Simulation summary

## TiGeSeTe3 (Cmc2_1), lattice parameters set to ZrGeSeTe3 values
HSE06+D3(BJ) results
theoretical smallest valence-to-conduction band gap at the same k-point: 1.008 eV

## cubic hafnium(IV) oxide (Fm-3m)
PBEsol results
atomic volume: 10.5 Å³ per atom
lab value: volume 11.15 Å³/atom (diffraction)

## InGeP (P3m1)
PBEsol results
N(E) within ~0.2 eV of EF: 0.298 states/eV per atom
mean Fermi velocity ⟨vF⟩: 10.20 10⁵ m/s
relative energy vs. the P63mc polymorph: -34.93 meV atom⁻¹

## AsGa3N4 (Pmm2)
PET-OMat-S (machine-learned potential) results
remark: without LO-TO splitting
highest Γ-point phonon frequency: 625 1/cm

## Co4RuMnSc2C2 (I4/mmm)
PBEsol results
N(E) within ~0.2 eV of EF: 0.558 states/eV per atom
spin polarization around the Fermi energy: -53.16 %
maximum local spin moment: 1.176 μB

## hafnium chromium nitride (Hf3CrN4) (R-3m)
PBEsol results
ΔHf: -1.62 eV per atom

## 1T-stannic selenide, under biaxial strain of +1.5% in the (10-10) plane, other dimensions fixed
N12-SX results
theoretical band gap: 1.40 eV
lab value: unstrained SnSe2 (P-3m1): band gap 1.0 eV

## CO2 (P42/mnm), at 2 GPa
GLLB-SC results
theoretical smallest valence-to-conduction band gap at the same k-point: 11.42 eV

## magnesium indium telluride (MgIn2Te4) (I422), under 4 GPa
TM results
atomic volume: 28.2 Å³ per atom

## lanthanum bismuth aluminum oxide (La2BiAlO6) (I4/m)
SCAN+rVV10 results
strong-absorption edge at α = 10 × 10⁴ cm⁻¹: 3.641 eV
reflectivity at 589 nm: 17.00 %
refractive index at 589 nm: 2.403
extinction coefficient κ (λ = 589 nm): 0.000
refractive index at 193 nm: 2.328
extinction coefficient κ (λ = 193 nm): 1.325

## Ga2Al2InSb3As2 (Cm)
PBEsol results
ΔHf: -0.17 eV per atom

## Bi4Cd4Sr3BaS2 (Amm2), under 1.5 GPa
PBEsol results
atomic volume: 30.0 Å³ per atom

## Zr-Co-Al-Sn compound Zr4Co4AlSn (C2/m)
MACE-MPA-0 (machine-learned potential) results
lowest optical-branch frequency at the BZ center (negative for an imaginary mode): 73.20 1/cm

## HfTi2N3 (P21/m)
HSE06 results
atomic volume: 10.1 Å³ per atom

## RbSmO2 (R-3m), -1.5% uniaxial strain along [0001]
PBEsol results
lattice parameter along the a axis: 3.567 angstrom
lattice parameter c: 18.99 angstrom
mass per unit volume: 6.378 g cm⁻³
average distance from each atom to its closest neighbor: 2.486 angstrom
minimum first-shell distance around Sm: 2.349 angstrom
maximum distance from Sm to its first-shell neighbors: 2.349 angstrom
lab value: unstrained RbSmO2 (R-3m): a = 3.595, c = 19.55 Å (diffraction)

## Ga4CdSb4S (R3m)
MACE-MPA-0 (machine-learned potential) results
bulk modulus B: 48 GPa

## zirconium palladium indium phosphide (Zr2Pd2InP) (I-42d), +1.5% biaxial strain parallel to (100)
HSE06 results
strong-absorption edge at α = 10 × 10⁴ cm⁻¹: 1.398 eV
reflectivity at 589 nm: 49.84 %
refractive index at 589 nm: 4.872
extinction coefficient κ (λ = 589 nm): 2.091
refractive index at 193 nm: 1.898
extinction coefficient κ (λ = 193 nm): 2.355

## V-Pt compound V2Pt3 (Immm), -1.5% biaxial strain parallel to (100)
PBEsol results
N(E) within ~0.2 eV of EF: 0.819 states/eV per atom
energy relative to the unstrained structure: 12.02 meV atom⁻¹
average of the two in-plane principal stresses (tension taken as positive): -9.085 GPa

## NbRu2CoAl2 (Pmma)
AM05 results
net magnetization: 0.00 μB/atom

## francium cadmium phosphide (Fr4CdP2) (R-3m)
PBEsol results
remark: without LO-TO splitting
highest Γ-point phonon frequency: 338 1/cm

## W-Ru-Ga compound WRu2Ga (P4/mmm)
r2SCAN-L results
atomic volume: 14.3 Å³ per atom

## Ba2CrNbO6 (Fm-3m)
PBEsol results
remark: not the ground state; doubtful
directionally averaged hole effective mass (harmonic mean): 2.767 m0

## caesium orthovanadate (Cs3VO4) (Imm2), lattice parameters set to Cs3TaO4 values
HSE06 results
me*: 0.63 m0

## strontium calcium sulfide (Sr3CaS4) (P4/mmm)
PBEsol results
atomic volume: 25.7 Å³ per atom